DFT results

hexagonal V4SnC2Se (P-6m2, no. 187) by PBEsol+SOC => density of states within about 0.2 eV of the Fermi energy 0.717 states/eV per atom
tetragonal TiGeSe (P4/nmm, no. 129), with the lattice vectors of HfGeSe by PBEsol+DMFT => largest long-lived d-shell local moment in the paramagnetic state 0.112 μB, largest instantaneous d-shell moment m_inst 1.576 μB, quasiparticle mass enhancement 1/Z 1.171
trigonal BeCdHgS3 (P3m1, no. 156) by MACE-MPA-0 (machine-learned potential) => polycrystalline shear modulus in the Voigt-Reuss-Hill approximation 17.39 GPa, isotropic Young's modulus in the Voigt–Reuss–Hill (VRH) scheme 47.40 GPa, c11 77.09 GPa, c12 44.82 GPa, c13 38.78 GPa, c33 128.5 GPa
rhombohedral Na2HgMnCl6 (R3, no. 146) by rMS-RPBEl => maximum site-projected spin moment 4.532 μB
naphthalene (C10H8), at 1 GPa by LDA => hole effective mass (harmonic mean over directions) 2.312 m_e
cubic DyLi2Pb (Fm-3m, no. 225), with the lattice vectors of DyPd2Pb by PBEsol => mean Fermi velocity ⟨vF⟩ 0.777 10⁵ m/s, spin polarization near EF -83.91 %, polycrystalline shear modulus in the Voigt-Reuss-Hill approximation 33.25 GPa, isotropic Young's modulus in the Voigt–Reuss–Hill (VRH) scheme 79.99 GPa, c11 85.14 GPa, c12 24.75 GPa
CdSnBi2 (P4/mmm) by r²SCAN => E_f 0.20 eV atom⁻¹
triclinic C22H15Cl2O6P (P1, no. 1) by SevenNet-0+D3(BJ) (machine-learned potential) => atomic volume 11.2 Å³ per atom [observed: volume = 11.67 Å³/atom (293 K, diffraction)]